Computed values

- Sr2Cu2ZrSe5 (C2/m): r2SCAN average volume per atom 23.5 Å^3/atom
- rhombohedral AlPtSr₂ (R3m, no. 160), -2% uniaxial strain parallel to [11-20]: PBEsol average volume per atom 32.8 Å^3/atom
- tetragonal ordered Hf₀.₅Zr₀.₅RuSb (P-4m2, no. 115), +2.4% uniaxial strain parallel to [110]: rVV10 average volume per atom 21.9 Å^3/atom
- trigonal PdPtTe₃S (P3m1, no. 156): rev-vdW-DF2 average volume per atom 23.7 Å^3/atom
- Al3GaN3As (Cm): HSE06 average volume per atom 13.1 Å^3/atom
- orthorhombic Ga₂In₂N₃As (Pmm2, no. 25), +2.4% (010) biaxial strain: PET-OMAD-S (machine-learned potential) average volume per atom 16.2 Å^3/atom
- monoclinic Sr₄GeSI₂ (P2/m, no. 10): HSE06 average volume per atom 35.8 Å^3/atom
- Heusler GaCu₂Sc (Fm-3m, no. 225): PBEsol average volume per atom 14.2 Å^3/atom; vs lab value: volume 14.59 Å³/atom (diffraction)
- Nb8CuAg3 (I4mm): PBEsol average volume per atom 16.9 Å^3/atom
- rhombohedral ordered Ge₀.₆Si₀.₄ (R-3m, no. 166), +3% (0001) biaxial strain: GFN1-xTB (tight binding) average volume per atom 24.4 Å^3/atom
- LaRuRhAs2 (I-4m2): PBEsol average volume per atom 18.6 Å^3/atom
- CoTiNi2N (P4/mmm): PBEsol (remark: doubtful) average volume per atom 10.6 Å^3/atom
- cubic MgCs₂GeCl₆ (Fm-3m, no. 225): HSE06 average volume per atom 28.3 Å^3/atom
- PdCu3N (Pm-3m): OFR2 average volume per atom 11.3 Å^3/atom
- tetragonal In₄GeSb₂Se (I-42m, no. 121): PET-MAD-S 1.6+D3(BJ) (machine-learned potential) average volume per atom 31.7 Å^3/atom
- tetragonal CuYOSe (P4/nmm, no. 129): r2SCAN average volume per atom 16.4 Å^3/atom